Computed values

Experiment gives I2 O6 Zn1 (P21) a bulk modulus of 21.6 GPa (powder, high-pressure X-ray diffraction). Experiment gives I2 O6 Zn1 (phase not stated) a density of 5.063 g/cm³ (278 K). I2 O6 Zn1 (P21, #4) was studied in r²SCAN, where its shear modulus of elasticity equals 19.8 GPa, its elastic modulus (E) equals 50.3 GPa, its Poisson's ratio equals 0.27, its density ρ equals 5.15 g/cc, its K equals 28.1 GPa and its Ranganathan–Ostoja-Starzewski anisotropy index equals 2.2. Within r²SCAN, N2 Sc2 Zr1 (Immm, #71) is found to have a shear modulus of elasticity of 108 GPa, an elastic modulus (E) of 266 GPa, a Poisson's ratio of 0.23, a density ρ of 4.90 g/cc, a K of 162 GPa and a Ranganathan–Ostoja-Starzewski anisotropy index of 0.08. Within r²SCAN, Ir1 S1 Zr3 (Cmcm, #63) is found to have a shear modulus of elasticity of 65.9 GPa, an elastic modulus (E) of 171 GPa, a Poisson's ratio of 0.30, a density ρ of 8.37 g/cc, a K of 140 GPa and a Ranganathan–Ostoja-Starzewski anisotropy index of 0.27. Tm2In (P63/mmc) was studied in r²SCAN, where its shear modulus of elasticity equals 32.7 GPa, its elastic modulus (E) equals 83.3 GPa, its Poisson's ratio equals 0.27, its density ρ equals 9.40 g/cc, its K equals 61.3 GPa and its Ranganathan–Ostoja-Starzewski anisotropy index equals 0.58.